Calculated properties

Task: estimate the PBE+D3 result for L12 LuPt3.
Answer: V/N 16 Å³/atom
Experiment gives it a volume of 16.33 Å³/atom (diffraction).

Q: What does LAK give for scheelite LiLuF4?
A: The V/N is 12 Å³/atom.

Q: What does revTPSS give for Ca2CuO3 in Immm?
A: The V/N is 12 Å³/atom.
As measured, it has a volume of 12.56 Å³/atom (diffraction).

Task: estimate the LDA result for CuB2O4 in I-42d.
Answer: V/N 9 Å³/atom
Experimentally, it has a volume of 8.82 Å³/atom (diffraction).

Task: estimate the rev-vdW-DF2 result for Ag2MoO4 in Fd-3m.
Answer: V/N 14 Å³/atom
Measurements on it find a volume of 14.45 Å³/atom (298 K, diffraction).

Task: estimate the HSEsol result for Au3 Tm1 in Pmmn.
Answer: V/N 19 Å³/atom
In the lab, it shows a volume of 18.83 Å³/atom (diffraction).

Task: estimate the AM05 result for Nb2 Ni1 O6 in Pbcn.
Answer: V/N 11 Å³/atom
In experiments on it, the volume is 11.16 Å³/atom (diffraction).

Task: estimate the MACE-MPA-0 (a learned potential that was trained on PBE), at its own relaxed structure and not DFT's result for tellurobismuthite (Bi2Te3).
Answer: V/N 36 Å³/atom
In the lab, Bi2Te3 (R-3m) shows a volume of 33.95 Å³/atom (diffraction).

Q: What does PBEsol give for Ni2SiO4 in Fd-3m?
A: The V/N is 9 Å³/atom.
Experiment gives Ni2SiO4 (Fd-3m) a volume of 9.30 Å³/atom (293 K, diffraction).

Task: estimate the r2SCAN+rVV10 result for Mn15 Si26 in I-42d.
Answer: V/N 12 Å³/atom
In the lab, it shows a volume of 12.18 Å³/atom (diffraction).

Task: estimate the rev-vdW-DF2 result for AlB2-type CrB2.
Answer: V/N 8 Å³/atom
As measured, it has a volume of 7.82 Å³/atom (diffraction).

Q: What does vdW-DF3-opt2 give for monoclinic KClO3 in P21/m?
A: The V/N is 17 Å³/atom.
Measurements on it find a volume of 17.05 Å³/atom (diffraction).

Q: What does PBE give for cubic BaTiO3 in Pm-3m?
A: The V/N is 13 Å³/atom.
Measurements on it find a volume of 12.86 Å³/atom (diffraction).

Q: What does PET-OMATPES (a learned potential that was trained on r2SCAN), at its own relaxed structure and not DFT's give for Ag1 Ti2 in I4/mmm?
A: The V/N is 17 Å³/atom.

Task: estimate the revPBE+D3 result for Li2B4O7 in I41cd.
Answer: V/N 9 Å³/atom
When it is measured, the volume is 8.85 Å³/atom (diffraction).

Task: estimate the vdW-DF2 result for Cl1 Cr1 O1 in Pmmn.
Answer: V/N 17 Å³/atom

Q: What does PBEsol give for cementite (Fe3C)?
A: The V/N is 9 Å³/atom.
As measured, Fe3C (Pnma) has a volume of 9.68 Å³/atom (220 K, diffraction).

Task: estimate the r²SCAN result for beta-Na2S2 in P63/mmc.
Answer: V/N 22 Å³/atom
As measured, Na2S2 (R-3m) has a volume of 26.23 Å³/atom (diffraction).

Task: estimate the PBE0 result for Li2In2GeSe6 in Cc.
Answer: V/N 27 Å³/atom
In the lab, Li2In2GeSe6 (Cc) shows a volume of 25.68 Å³/atom (296 K, diffraction).

Task: estimate the revTPSS result for Tl2Te3 in Cc.
Answer: V/N 34 Å³/atom
In experiments on it, the volume is 32.91 Å³/atom (diffraction).

Q: What does PBE+D3 give for tetragonal BiOBr?
A: The V/N is 21 Å³/atom.
In experiments on it, the volume is 20.64 Å³/atom (diffraction).

Q: What does r²SCAN give for spinel ZnGa2O4?
A: The V/N is 10 Å³/atom.

Task: estimate the AM05 result for 1T-SnS2 (remark: it relaxed far from the starting structure).
Answer: V/N 39 Å³/atom

Task: estimate the MACE-MPA-0 (a learned potential that was trained on PBE), at its own relaxed structure and not DFT's result for wurtzite CdSe in P63mc.
Answer: V/N 30 Å³/atom
As measured, it has a volume of 28.05 Å³/atom (diffraction).

Task: estimate the r²SCAN result for Li2EuGeS4 in I-42m.
Answer: V/N 21 Å³/atom

Q: What does r²SCAN give for Ba4 Ga4 Se12 Sn1 in P-421c?
A: The V/N is 30 Å³/atom.
As measured, it has a volume of 28.69 Å³/atom (153 K, diffraction).

Q: What does r2SCAN+D3 give for VMoO5 in P4/n (remark: D3 may have made this false)?
A: The V/N is 13 Å³/atom.
Measurements on VMoO5 (P4/n) find a volume of 13.30 Å³/atom (diffraction).

Q: What does r2SCANh give for perite PbBiO2Cl?
A: The V/N is 20 Å³/atom.
In the lab, PbBiO2Cl (Cmcm) shows a volume of 19.49 Å³/atom (diffraction).

Task: estimate the r2SCAN+D3 result for Ce1 Co1 In5 in P4/mmm.
Answer: V/N 23 Å³/atom
Measurements on it find a volume of 22.80 Å³/atom (diffraction).

Q: What does BEEF-vdW give for Cl1 O1 V1 in Pmmn?
A: The V/N is 18 Å³/atom.
Experimentally, Cl1 O1 V1 (Pmmn) has a volume of 16.44 Å³/atom (diffraction).

Task: estimate the PBE result for Mn1 O3 Tb1 in Pnma.
Answer: V/N 12 Å³/atom
When it is measured, the volume is 11.43 Å³/atom (diffraction).

Task: estimate the BEEF-vdW result for cadmium ferrite (CdFe2O4).
Answer: V/N 12 Å³/atom